ScPb2TaO6 [Amm2] / revPBE (remark: doubtful: it includes the strain energy of another functional's geometry) / formation energy -2.22 eV/atom
monoclinic CdHgZn₃Te₅ [Cc] / DFT-PBEsol / cell volume per atom 30.2 A^3/atom
trigonal Zn₂SSe [P3m1], +2.25% biaxial strain parallel to (0001), zero out-of-plane strain / DFT-r2SCAN / hole effective mass (harmonic mean over directions) 0.378 m₀ / strain energy per atom 10.34 meV per atom / average in-plane normal stress (+ tensile, − compressive) 3.497 GPa
hexagonal Sc₂LuAlO₆ [P6̄m2] / MACE-MPA-0+D3(BJ) (machine-learned potential) / elastic stiffness c44 91.34 GPa / ν (Hill average) 0.323 / polycrystalline longitudinal elastic wave velocity v_l 6.909 km s⁻¹ / aggregate shear-wave velocity V_S 3.531 km s⁻¹ / Θ_D (elastic) 515.5 K
rhombohedral graphite (C) [R-3m], +1% biaxial strain in the (0001) plane / r2SCAN+rVV10 (remark: without LO-TO splitting) / ω_max(Γ) 1532 1/cm; vs measured: unstrained C (diamond, Fd-3m): highest zone-centre phonon 1332 cm⁻¹ (single crystal, Raman)
rhombohedral ScGaO₃ [R32] / DFT-r2SCAN / formation energy -2.91 eV/atom
GaAl2P3 [Cm], +3% uniaxial strain along [001] / DFT-PBE / longest Ga–X distance (X = first-shell neighbor) 2.441 Å / mean lateral strain ε_lat -0.508 %
rhombohedral LiAgCl₂ [R3m] / DFT-PBEsol / Θ_D (elastic) 137.4 K
Sc3AlN4 [Pmmm], +0.75% biaxial strain in the (100) plane / DFT-r2SCAN / a 3.098 Å / unit-cell parameter b 4.485 Å / unit-cell edge length c 6.259 Å / crystal density 4.161 g/cm3 / mean nearest-neighbor separation 2.172 Å / smallest first-neighbour distance of nitrogen 2.126 Å
monoclinic HfSnP₂I₂ [Pm] / DFT-r2SCAN (remark: doubtful: it includes the strain energy of another functional's geometry) / formation energy -0.48 eV/atom
rocksalt hafnium nitride [Fm3̄m] / TPSS / elastic stiffness c44 114.9 GPa / ν (Hill average) 0.261 / polycrystalline longitudinal elastic wave velocity v_l 5.978 km s⁻¹ / aggregate shear-wave velocity V_S 3.398 km s⁻¹ / Θ_D (elastic) 497.0 K; vs measured: C44 150 GPa (rock salt), Poisson's ratio 0.25 (cubic), Debye temperature 291 K (NaCl type, 298 K, diffraction, X-ray Debye-Waller factors)
δ′-niobium nitride / DFT-PBEsol (remark: doubtful: it includes the strain energy of another functional's geometry) / relative energy E_rel vs. the WC-type polymorph 12.93 meV per atom
cubic FeRu [Pm3̄m] / DFT-PBEsol / formation energy 0.21 eV/atom
olivine lithium iron phosphate, -1% isotropic strain within the (001) plane / PET-OMat-S (machine-learned potential) (remark: not the ground state) / cell volume per atom 10.6 A^3/atom; vs measured: unstrained LiFePO4 (Pnma): volume 10.40 Å³/atom (293 K, diffraction)
TlInSSe [P4/mmm], at 2 GPa / revTPSS / DOS within ~0.2 eV of E_F 0.465 states/eV per atom / mean carrier speed at the Fermi energy 7.619 10⁵ m/s
RbKHgO2 [I4mm], +2.4% uniaxial strain along [001] / PBE0@PBE / computed band gap 4.21 eV
hexagonal tungsten mononitride [P6₃mc] / PET-OMAD-S (machine-learned potential) (remark: without LO-TO splitting) / ω_max(Γ) 784 1/cm
anatase hafnium oxide / vdW-DF-C09 / bulk modulus K 191 GPa; vs measured: HfO2 (PbCl2 type, Pnma): bulk modulus 340 GPa
Pt7Rh [P4/mmm] / MACE-MPA-0 (machine-learned potential) (remark: without LO-TO splitting) / ω_max(Γ) 179 1/cm
tetragonal PbTiO3 [P4mm], +1.6% biaxial strain in the (001) plane / GW (G0W0 from LDA) / computed band gap 3.12 eV
Sn3SSe5, sheet / GLLB-SC / computed band gap 1.65 eV
trigonal TaNbN₂ [P3m1] / MACE-MPA-0 (machine-learned potential) / formation energy -0.81 eV/atom
rhombohedral potassium hexafluoroarsenate, +3% [112̄0] uniaxial strain / PBE+D3 / strain energy per atom -0.097 meV per atom / applied uniaxial stress (σ > 0 for tension) 0.924 GPa
monoclinic La₄Y₂O₉ [C2/m], -0.8% isotropic strain within the (001) plane / DFT-PBE / strain energy per atom 0.625 meV per atom / average in-plane normal stress (+ tensile, − compressive) -0.758 GPa
orthorhombic KLaZr₂O₆ [Pmm2] / mBJ (remark: doubtful) / hole effective mass (harmonic mean over directions) 2.381 m₀
GaSb₃Te₆, atomically thin sheet / DFT-PBE / mean nearest-neighbor separation 2.956 Å / thickness between the outermost atoms 7.304 Å / a 4.270 Å / unit-cell parameter b 7.321 Å / mean distance d_avg of the 6 nearest atoms from the Ga site 2.945 Å
triclinic TaSbO₅ [P1], ordered, space group P1, 67% unlike pairs / DFT-r2SCAN / effective mass of electrons 0.53 m₀
fluorite-type PtGa₂, +1.6% biaxial strain parallel to (001), zero out-of-plane strain / DFT-PBE / DOS within ~0.2 eV of E_F 0.452 states/eV per atom / mean carrier speed at the Fermi energy 9.250 10⁵ m/s / strain energy per atom 6.369 meV per atom / average in-plane normal stress (+ tensile, − compressive) 3.369 GPa
rhombohedral Li₈TiO₆ [R3̄] / DFT-PBEsol / cell volume per atom 8.2 A^3/atom
cubic Zn₃Bi₂ [Pn3̄m], under 6 GPa / MACE-MPA-0 (machine-learned potential) / cell volume per atom 25.3 A^3/atom
hexagonal InScSe₃ [P6₃/mmc] / DFT (LDA) / cell volume per atom 25.5 A^3/atom
orthorhombic Li₄BaMgSi₂ [Pmm2], -1.2% isotropic strain within the (100) plane / DFT (LDA) (remark: doubtful: the average over energy may be far from the value at the Fermi level itself, and can even change the other way) / DOS within ~0.2 eV of E_F 0.172 states/eV per atom